DFT-r2SCAN run on tetragonal K₄Re₂OCl₁₀ (space group No. 139) finished: calculated lowest direct bandgap = 1.58 eV
PBE+U run on beta-lithium iron phosphate finished: mean atomic volume = 11 Å³ per atom [expt.: LiFePO4 (Pnma): volume = 10.41 Å³/atom (diffraction)]
DFT-r2SCAN run on tetragonal BaMnRuSb₂ (space group No. 129) finished: mean atomic volume = 27 Å³ per atom
r2SCAN+U run on orthorhombic NiFe₃O₅F (space group No. 33) finished: enthalpy of formation = -1.7 eV atom⁻¹
DFT-r2SCAN run on ThCm2O5 (space group R-3m) finished: shear modulus G = 62 GPa, Young's modulus = 164 GPa
r2SCAN+U run on orthorhombic Sc₂CrO₅ (space group No. 44) finished: mean atomic volume = 12 Å³ per atom
DFT-HSE06 run on frankdicksonite (barium fluoride) finished: calculated lowest direct bandgap = 8.85 eV, ρ = 4.87 g/cm³, energy above the convex hull of competing phases = -1458 meV atom⁻¹ [expt.: smallest direct gap = 11.0 eV (far-UV reflectance), density = 4.88 g/cm³ (single crystal)]
DFT-r2SCAN run on wolframite indium tantalate finished: net spin moment = 0.0 Bohr magnetons per atom